{"formula": "Cd5Se3Te2", "sg": "I-4m2", "case": "(100) face, 6.6 Å thick film", "xc": "hybrid DFT (HSE06)", "theoretical minimum direct band gap [eV]": 2.029, "observed": "CdSe0.6Te0.4 (hexagonal, P63mc): band gap = 1.55 eV (film, optical absorption)"}
{"formula": "RbAlSbH", "sg": "R3m", "case": "(11-20) face, 17.5 Å thick film", "xc": "sX-LDA", "theoretical minimum direct band gap [eV]": 1.674}
{"formula": "ZrS2IBr", "sg": "P-1", "xc": "r2SCAN+D3(BJ)", "theoretical minimum direct band gap [eV]": 1.673}
{"formula": "GaAs", "sg": "P4_2/mnm", "case": "(100) face, 17.3 Å thick film", "xc": "HSEsol", "theoretical minimum direct band gap [eV]": 1.593, "observed": "bulk GaAs (cubic, F-43m): band gap = 1.4 eV (298 K)"}
{"formula": "BaCaZnAs2", "sg": "Cmc2_1", "case": "(010) face, 8.5 Å thick film", "xc": "DFT (r2SCAN)", "theoretical minimum direct band gap [eV]": 0.596}
{"formula": "Ba2TeH2", "sg": "I4/mmm", "case": "(100) face, 13.0 Å thick film", "xc": "hybrid DFT (HSE06)", "theoretical minimum direct band gap [eV]": 1.014}
{"formula": "Hf2S2SeTe", "sg": "Pm", "xc": "HSEsol", "theoretical minimum direct band gap [eV]": 0.586}
{"formula": "Cd2ZnSSe2", "sg": "Cmc2_1", "case": "(110) face, 18.6 Å thick film", "xc": "DFT (r2SCAN)", "theoretical minimum direct band gap [eV]": 1.213}